PBEsol predicts that TiMoC (I41md) has a ΔEf of -0.5 eV atom⁻¹. Measurements on CaCN2 (R-3m) find a formation enthalpy of -352 kJ/mol (298 K). PBEsol predicts that CaCN2 (R-3m) has a ΔEf of -1.0 eV atom⁻¹. r2SCAN predicts that W3Ag (Cmmm) has a ΔEf of 0.4 eV atom⁻¹. optB86b-vdW predicts that HfWAlC (P-6m2) (remark: doubtful: it includes the strain energy of another functional's geometry) has a ΔEf of -0.4 eV atom⁻¹. AM05+SOC predicts that TaNbC (P3m1) (remark: doubtful: it includes the strain energy of another functional's geometry) has a ΔEf of -0.6 eV atom⁻¹. PET-MAD-S 1.6 (machine-learned potential) gives NaSrSb (P-62m) a ΔEf of -1.0 eV atom⁻¹. PBEsol gives ordered In0.25Ga0.75Sb (P-4m2) a ΔEf of -0.1 eV atom⁻¹. PBEsol gives VCoSi (F-43m) a ΔEf of -0.6 eV atom⁻¹. In experiments on TiAl (P4/mmm), the formation enthalpy is -72.7 kJ/mol. r2SCAN predicts that gamma-TiAl (P4/mmm) has a ΔEf of -0.5 eV atom⁻¹. WC predicts that TaVCN (P-6m2) has a ΔEf of -0.8 eV atom⁻¹. PBEsol predicts that InPd2Sb (P-6m2) has a ΔEf of -0.5 eV atom⁻¹. WC predicts that Sr2N (R-3m) (remark: doubtful: it includes the strain energy of another functional's geometry) has a ΔEf of -0.9 eV atom⁻¹. PBEsol predicts that MoWC (Pmn21) has a ΔEf of -0.2 eV atom⁻¹. PBEsol predicts that TiCu2Al (Fm-3m) has a ΔEf of -0.3 eV atom⁻¹. SevenNet-l3i5 (machine-learned potential) gives CuZn2O3 (I4/mmm) a ΔEf of -1.0 eV atom⁻¹. PET-MAD-S 1.6 (machine-learned potential) predicts that WRuGe2 (Fm-3m) has a ΔEf of 0.2 eV atom⁻¹. PET-OMAD-S (machine-learned potential) predicts that TiTaVC2 (R3m) has a ΔEf of -0.7 eV atom⁻¹. PET-OMAD-S (machine-learned potential) gives TiAlN2 (P-4m2) a ΔEf of -1.4 eV atom⁻¹. r2SCAN predicts that ScInN2 (P4/mmm) has a ΔEf of -1.0 eV atom⁻¹. PBE predicts that Au2CuIn (P3m1) (remark: doubtful: it includes the strain energy of another functional's geometry) has a ΔEf of 0.1 eV atom⁻¹. PBEsol predicts that TaCoCuAl (P4mm) has a ΔEf of -0.3 eV atom⁻¹. PET-OMAD-S (machine-learned potential) gives IrPd3 (Pm-3m) a ΔEf of 0.1 eV atom⁻¹. WC predicts that Nb2ZrCN2 (P3m1) (remark: doubtful: it includes the strain energy of another functional's geometry) has a ΔEf of -1.2 eV atom⁻¹. r2SCAN gives Mg3N (P6322) a ΔEf of -0.3 eV atom⁻¹. PET-MAD-S 1.6+D3(BJ) (machine-learned potential) gives parascandolaite (KMgF3) a ΔEf of -3.6 eV atom⁻¹. PBEsol gives ordered Cs0.25Rb0.75I (Pm-3m) a ΔEf of -1.6 eV atom⁻¹. LDA gives MgBeSe2 (P3m1) a ΔEf of -0.9 eV atom⁻¹. Experiment gives Al3Ni2 (P-3m1) a formation enthalpy of -282.4 kJ/mol (hexagonal, 298 K). r2SCAN gives δ-Al3Ni2 (remark: doubtful: it includes the strain energy of another functional's geometry) a ΔEf of -0.7 eV atom⁻¹. revPBE predicts that ordered CdS0.5Se0.5 (P-6m2) has a ΔEf of -0.5 eV atom⁻¹. When Cs2WCl6 (Fm-3m) is measured, the formation enthalpy is -1446 kJ/mol (298 K, combustion calorimetry). r2SCAN predicts that vacancy-ordered double perovskite Cs2WCl6 (Fm-3m) has a ΔEf of -1.6 eV atom⁻¹. r2SCAN predicts that CsCl-type TaMo has a ΔEf of -0.2 eV atom⁻¹. r2SCAN gives LaPd2As2 (I4/mmm) a ΔEf of -1.0 eV atom⁻¹.